DFT results

fluorite cadmium fluoride, +2% biaxial strain in the (111) plane by DFT-PBE → lowest ω_opt(Γ) (< 0 if imaginary) 175.5 1/cm, relative permittivity εr (electronic contribution, averaged over directions) 2.820, directionally averaged long-wavelength refractive index 1.679, Δn (ne − no) 0.006; vs expt.: unstrained CdF2 (Fm-3m): electronic permittivity 2.4, refractive index 1.56 (at 589 nm, 298 K)
B3 aluminum phosphide by MACE-MPA-0 (machine-learned potential) → energy relative to wurtzite -6.80 meV per atom
B2 HfCo in Pm-3m by DFT-PBEsol (remark: not the ground state; doubtful) → bulk modulus 166 GPa
Si₇Ge₄Sn₃ in Cm, monoclinic, +3.6% biaxial strain in the (010) plane by optB88-vdW → volume 26.0 Å3/atom
zinc-blende titanium monoantimonide by DFT (LDA) → DOS near EF (about ±0.2 eV) 1.633 states/eV per atom, average band velocity magnitude at EF 1.843 10⁵ m/s
Hf2ZrS5Te in P3m1 by DFT (LDA) → DOS near EF (about ±0.2 eV) 0.165 states/eV per atom
Hf₅AlSiC₃ in R3m, rhombohedral by DFT-PBEsol → cell parameter a 3.257 Å, cell length c 49.21 Å, ρ 10.84 g/cm³, nearest-neighbor distance averaged over all atoms 2.376 Å, shortest bond length from Al to its first coordination sphere 2.982 Å, maximum first-shell bond length around aluminum 3.257 Å
Ga3Al3NP5 in Cm by MACE-MPA-0+D3(BJ) (machine-learned potential) → lowest ω_opt(Γ) (< 0 if imaginary) 81.11 1/cm
CoIrGeSi in Pmm2 by MS2 (remark: doubtful) → spin polarisation near the Fermi level -25.15 %
AgCdN in P63/mmc by PBE+D3(BJ) (remark: doubtful) → DOS near EF (about ±0.2 eV) 0.185 states/eV per atom
InGa₃Se₃S in P3m1, trigonal, -0.8% biaxial strain in the (0001) plane by PBE+D3(BJ) → volume 24.5 Å3/atom
ruthenium (Ru) in P6₃/mmc, hexagonal by DFT (r2SCAN) (remark: doubtful) → DOS near EF (about ±0.2 eV) 1.018 states/eV per atom
In₂GaAlO₆ in R3, rhombohedral by MACE-MPA-0 (machine-learned potential) (remark: without LO-TO splitting) → highest-frequency Γ mode without LO–TO splitting 631 1/cm
NaLuSe₂ in R-3m, rhombohedral, on the lattice of NaLuS2 by DFT (r2SCAN) → lowest ω_opt(Γ) (< 0 if imaginary) 133.1 1/cm
ZrMoN₂ in P-6m2, hexagonal, +2% biaxial strain in the (10-10) plane, other dimensions held by SevenNet-0 (machine-learned potential) → E_strain 17.71 meV per atom, mean in-plane stress σ∥ (positive = tensile) 12.33 GPa
potassium cadmium fluoride (KCdF₃) in Pm-3m, cubic, on the lattice of KMnF3 by DFT (r2SCAN) → G_VRH 28.99 GPa, E_VRH 80.80 GPa, second-order elastic constant C11 246.1 GPa, second-order elastic constant C12 67.06 GPa, second-order elastic constant C44 10.32 GPa, isotropic Poisson ratio (VRH) 0.394
Fe₅B₂Si in I4/mcm, tetragonal, -0.75% uniaxial strain along [001] by RPBE → DOS near EF (about ±0.4 eV) 0.836 states/eV per atom, spin polarisation near the Fermi level -41.04 %, largest atomic spin magnetic moment 2.109 μ_B
Ga₃AlAs₄ in Fmm2, orthorhombic by PET-OMat-S+D3(BJ) (machine-learned potential) → volume 22.9 Å3/atom
InGaSSe in P-3m1, trigonal, +2.4% biaxial strain in the (0001) plane by HSE06@PBE → calculated minimum vertical band gap 0.883 eV
YGaAl₆N₈ in Pm, monoclinic by PET-OMAD-S (machine-learned potential) → lowest ω_opt(Γ) (< 0 if imaginary) 87.93 1/cm
Ga₂AlAs₃ in P3m1, trigonal by GFN1-xTB (tight binding) → volume 23.2 Å3/atom
In₄Ga₃AlN₈ in P-4, tetragonal by DFT (LDA) → calculated minimum vertical band gap 0.621 eV
AuCu3-type YPt₃ by DFT-PBEsol → cell parameter a 4.063 Å, ρ 16.69 g/cm³, nearest-neighbor distance averaged over all atoms 2.873 Å; vs expt.: a = 4.069 Å (diffraction)
CuAu-ordered GaInSb₂, at 1.5 GPa by DFT-PBEsol (remark: without LO-TO splitting) → highest-frequency Γ mode without LO–TO splitting 210 1/cm